First-principles data

B3LYP gives Sr2CaBi2 [Cmc21] a calculated E_gap of 1.29 eV.
PBEsol+SOC gives Pb4HgO5 [I4/m] (remark: doubtful) a harmonic mean of the directional hole effective masses of 0.516 m_e.
MS0 gives Pd3In2Sn3 [R-3m] an electronic density of states near the Fermi level (within about 0.2 eV) of 0.345 states/eV per atom.
DFT-LDA gives Hf3SnSe7Te [P3m1] an electronic density of states near the Fermi level (within about 0.4 eV) of 0.228 states/eV per atom.
r2SCAN meta-GGA gives Mn2FePb3 [Cmmm] (remark: doubtful) a shear modulus (VRH average) of 30.37 GPa, a Young's modulus (Voigt–Reuss–Hill average) of 76.99 GPa, a local orbital moment on the most magnetic species of 0.050 μB, a VRH Poisson's ratio of 0.268, a polycrystalline longitudinal elastic wave velocity v_l of 3.128 km/s and a shear sound speed (polycrystalline) of 1.762 km/s.
SevenNet-0 (machine-learned potential) predicts that LaCdPS [R-3m] has a volume of 25.0 Å3/atom.
r2SCAN+D3(BJ) predicts that Sn3Si6C [Imm2] (remark: doubtful: the k-mesh, or the interpolation on it, may be too coarse) has an electronic density of states near the Fermi level (within about 0.2 eV) of 0.121 states/eV per atom.
DFT (PBEsol) gives Mo5Ge3 [I4/mcm] (uniaxial strain ε = -2.25% along [110]) a volume of 14.7 Å3/atom.
HISS predicts that CrSnS2 [R-3m] (spins 120° spiral) has an electronic density of states near the Fermi level (within about 0.4 eV) of 0.132 states/eV per atom, a maximum site-projected spin moment of 2.766 μB and a total energy with respect to the solution started from parallel spins of -0.904 meV per Cr atom.
SevenNet-0 (machine-learned potential) predicts that SiGe11 [C222] (remark: without LO-TO splitting) has a top zone-centre optical mode of 293 cm-1.
r2SCAN meta-GGA predicts that orthorhombic-I zirconium(IV) oxide [Pbca] (+0.8% (001) biaxial strain) has a volume of 11.4 Å3/atom. In the lab, unstrained ZrO2 (P21/c) shows a volume of 11.74 Å³/atom (diffraction).
HSE06 hybrid DFT predicts that orthorhombic ferrous disulfide has a calculated direct gap E_g,dir of 2.800 eV.